First-principles data

In8P7As (space group F-43m, cubic) by DFT-PBEsol => bulk elastic modulus 65 GPa
Sc4PdAg3 (space group P4/mmm) by MACE-MPA-0 (machine-learned potential) => bulk elastic modulus 75 GPa
WVC2 (space group P-6, hexagonal) by DFT-PBEsol => bulk elastic modulus 311 GPa
Na3Sr2CaAsSb2 (space group Amm2, orthorhombic) by PET-OMat-S (machine-learned potential) => bulk elastic modulus 31 GPa
Cu2ZnIn2Se5 (space group Cm, monoclinic) by MACE-MPA-0+D3(BJ) (machine-learned potential) => bulk elastic modulus 61 GPa
Zr3PbO8 (space group C222, orthorhombic) by SevenNet-l3i5 (machine-learned potential) => bulk elastic modulus 153 GPa
GaAlAs2 (space group P2/m, monoclinic) by DFT-PBEsol => bulk elastic modulus 65 GPa
NbOsAs (space group F-43m, cubic) by HSE12 => bulk elastic modulus 232 GPa
Hf2Ta2CN3 (space group P4mm) by PET-OMat-S (machine-learned potential) => bulk elastic modulus 272 GPa
ε-cobalt monosilicide by DFT (r2SCAN) => bulk elastic modulus 244 GPa; vs experiment: bulk modulus 207 GPa
GaIn6N2As5 (space group R3m, rhombohedral) by PET-OMat-S (machine-learned potential) => bulk elastic modulus 57 GPa
NaCd2InBr6 (space group R3, rhombohedral) by MACE-MPA-0 (machine-learned potential) => bulk elastic modulus 22 GPa
VZrCrRu (space group P4mm, tetragonal) by DFT-PBEsol => bulk elastic modulus 204 GPa
NaAg2TlCl6 (space group R3) by PET-OMat-S (machine-learned potential) => bulk elastic modulus 27 GPa
Cd2Ag3 (space group Immm, orthorhombic) by SevenNet-l3i5 (machine-learned potential) => bulk elastic modulus 75 GPa
Ba2MgSeO6 (space group Fm-3m, cubic) by hybrid DFT (HSE06) => bulk elastic modulus 129 GPa
Zn3Pb2SiP6 (space group C2, monoclinic) by PET-OMat-S (machine-learned potential) => bulk elastic modulus 64 GPa
Au3SbSeTe3 (space group R3m, rhombohedral) by DFT-PBEsol => bulk elastic modulus 58 GPa
Fe4TiSi3 (space group P4/mmm, tetragonal) by hybrid DFT (HSE06) => bulk elastic modulus 278 GPa
TiWSSe3 (space group P3m1) by GFN1-xTB (tight binding) (remark: doubtful: it relaxed to a cell whose proportions differ from the given one's by over 8%) => bulk elastic modulus 54 GPa
SrLaCu2P2 (space group P-3m1) by PET-OMAD-S (machine-learned potential) => bulk elastic modulus 80 GPa
Sr2SnPbO6 (space group Cm) by DFT-PBEsol => bulk elastic modulus 101 GPa
TaTiW2 (space group Fm-3m) by PET-OMAD-S (machine-learned potential) => bulk elastic modulus 206 GPa
Sb4S5Te (space group C2/m, monoclinic) by DFT-PBEsol => bulk elastic modulus 18 GPa